lorándite TlAsS₂
functional: r2SCAN+D3
volume: 26.0 Å³/atom
lab value: volume 25.86 Å³/atom (diffraction)

tetragonal Li₂EuGeS₄ (I4̄2m, No. 121)
functional: r2SCAN+D3
volume: 20.1 Å³/atom

orthorhombic Ba₂SmInTe₅ (Cmc2₁, No. 36)
functional: DFT-r2SCAN
volume: 37.6 Å³/atom
lab value: volume 35.76 Å³/atom (153 K, diffraction)

orthorhombic ErSi (Cmcm, No. 63)
functional: BEEF-vdW
volume: 20.9 Å³/atom
lab value: volume 20.52 Å³/atom (diffraction)

tarapacaite (K₂CrO₄)
functional: revPBE+D3
volume: 17.3 Å³/atom
lab value: volume 16.84 Å³/atom (diffraction)

tetragonal Fe₂Ge₃ (P4̄c2, No. 116)
functional: BLYP
volume: 14.8 Å³/atom

CrSi (P213)
functional: r2SCAN0
volume: 12.7 Å³/atom
lab value: volume 12.33 Å³/atom (diffraction)

wurtzite AlN (P63mc)
functional: revPBE+D3
volume: 10.3 Å³/atom
lab value: volume 10.43 Å³/atom (diffraction)